Formula; Symmetry; Case; measured; Theory; Remark; Result
MgAl3GeN5(120) surface; Pmn21, No. 31; -; -; DFT (r2SCAN); -; surface energy γ 2.18 J m-2
Sr16NiGa4Si27; P-6m2, No. 187; wavelength: 633, thickness: 10; -; r2SCAN+rVV10; -; "CIELAB b* 6; CIELAB chroma C*ab 6; solar absorption efficiency of a flat surface 47 %; visible light transmission (VLT) at 10 nm film thickness 44 %; hyperbolic bandwidth 0.00 eV; polarization contrast in reflectance at 633 nm 10 points"
rock-salt MgSe; Fm-3m; -; electronic permittivity = 5.95 (rock-salt); DFT (r2SCAN); -; clamped-ion permittivity ε∞ computed with the r2SCAN functional 5.76
cadmium diarsenide; Pna21, No. 33; temperature: 900, bands: hse06, carriers: electrons, doping: 19; -; phonons at Γ and the response to a field (r2SCAN); -; "static dielectric constant εs (AMSET input) 12.6; ħω_po 16 meV"
KHgC4; P6/mmm, No. 191; -; -; DFT (r2SCAN); -; E_f -0.12 eV per atom
ZrCoSb; P63mc, No. 186; -; ZrCoSb (F-43m): thermal conductivity = 21 W/(m K) (polycrystal, 300 K); Boltzmann equation in r2SCAN; "without scattering by electrons; metallic, and in good metals electrons carry most of the heat; the lattice part leaves out scattering by electrons, so may be too high"; "max/min LTC anisotropy at 300 K (DFT-r2SCAN + BTE) 1.18; lattice thermal conductivity along the least conductive direction at 300 K (BTE, r2SCAN) 9.64 W/(m·K); Tr(κL)/3 (r2SCAN, T = 300 K) 10.2 W/(m·K)"
CuBe2GaSe4; I-4; temperature: 300; -; r2SCAN+rVV10; -; "maximum directional lattice thermal conductivity at 300 K from the Boltzmann transport equation with r2SCAN 15.81 W/(m·K); Tr(κL)/3 of the isotopically pure material at 300 K (BTE, r2SCAN functional) 16.19 W/(m·K); r2SCAN BTE 4ph share of heat-carrying phonon scattering at T = 300 K 8.4 %; phonon mean free path at 50% cumulative lattice thermal conductivity at 300 K (BTE, r2SCAN) 265.2 nm; lattice thermal conductivity κa at 300 K from r2SCAN BTE calculations 15.81 W/(m·K); phonon thermal conductivity along b at 300 K from r²SCAN Boltzmann transport calculations 15.81 W/(m·K)"
ZnIn2SnP4; P-42m; -; -; r2SCAN+rVV10; -; "shear modulus 38 GPa; modulus of elasticity in tension 97 GPa"
Li4Fe2Cr3V3O16; Cm, No. 8; -; -; r2SCAN+U; -; cell volume per atom 9.9 A^3/atom
Na2SrCoO4; I-42m, No. 121; -; -; r2SCAN+U; -; total magnetic moment per atom 0.62 μB per atom
rock-salt TiN; Fm-3m; (100) surface; TiN (Fm-3m): work function = 4.5 eV; DFT (r2SCAN); -; work function Φ 2.74 eV
BiGeTe3; R-3; temperature: 900, bands: hse06, doping: 20; -; Boltzmann transport with scattering in proportion to the density of states (r2SCAN's bands fitted to HSE06's, with spin-orbit coupling); -; "thermopower at 900 K for electron doping of 10²⁰ cm⁻³ in the DOS scattering model -6 μV/K; thermoelectric power for 10²⁰ holes/cm³ at 900 K in the DOS scattering model 155 μV/K"
RaZrO3; Pm-3m, No. 221; -; -; G0W0 from r2SCAN (with r2SCAN's spin-orbit coupling added); -; "theoretical minimum direct band gap (G0W0+SOC) 5.19 eV; theoretical difference between the direct and fundamental band gaps (G0W0+SOC) 0.11 eV"
wurtzite beryllium telluride; -; temperature: 300; -; Boltzmann equation in the hybrid HSE06; -; "orientationally averaged κph at T = 300 K from the BTE with HSE06 force constants 67.93 W/(m·K); lowest principal lattice thermal conductivity (LTC) at 300 K from an HSE06 phonon BTE calculation 65.16 W/(m·K); κph anisotropy ratio (max/min, 300 K, HSE06-BTE) 1.06; HSE06-BTE average phonon linewidth normalized by frequency at 300 K 0.19 %; coherence fraction κC/κL at 300 K (HSE06, BTE) 0.03 %"
YTaNb2O6; Amm2, No. 38; -; -; DFT (r2SCAN); -; bulk modulus K 175 GPa
lithium borocarbide; P63/mmc, No. 194; -; highest zone-centre phonon = 1174 cm⁻¹ (hexagonal layered, powder, 300 K, infrared reflectivity with oscillator fit); DFT (r2SCAN); without LO-TO splitting; top zone-centre optical mode 1183 1/cm
Ba4PtP2; I-42d, No. 122; -; -; hybrid DFT (HSE06); -; theoretical smallest direct gap 1.21 eV
Na4Zn3V3O12Cl; P63; -; -; hybrid DFT (HSE06); -; theoretical band gap Eg 5.20 eV
ordered MgTe0.5Se0.5; P3m1, No. 156; -; -; r2SCAN+rVV10; -; cell volume per atom 29.6 A^3/atom
ordered In0.75Ga0.25Sb; I-42m, No. 121; -; -; HSE06+D3; -; "theoretical smallest direct gap 0.67 eV; theoretical Eg^SOC 0.42 eV; D_calc 5.88 g cm⁻³; energy relative to the most stable decomposition products 6 meV atom⁻¹"
titanium orthosilicate; I41/a, No. 88; -; -; r2SCAN+U; -; D_calc 4.36 g cm⁻³
Li2Ni3O5; C2/m, No. 12; -; -; r2SCAN+U; -; "D_calc 5.33 g cm⁻³; energy relative to the most stable decomposition products 30 meV atom⁻¹; total density of states (TDOS) at EF 0.19 per eV per atom"
Ni2(AsO4)F; Cc, No. 9; temperature: 300; -; Boltzmann equation in r2SCAN+U; -; "mean fractional phonon linewidth ⟨Γ/ω⟩ at T = 300 K from r²SCAN+U 1.9 %; proportion of κ_lat carried by intermode tunnelling at 300 K calculated with r2SCAN+U 12 %"
ordered Mg0.5Cd0.5; P4/mmm, No. 123; -; -; DFT-PBEsol; -; "shear modulus 15 GPa; modulus of elasticity in tension 41 GPa"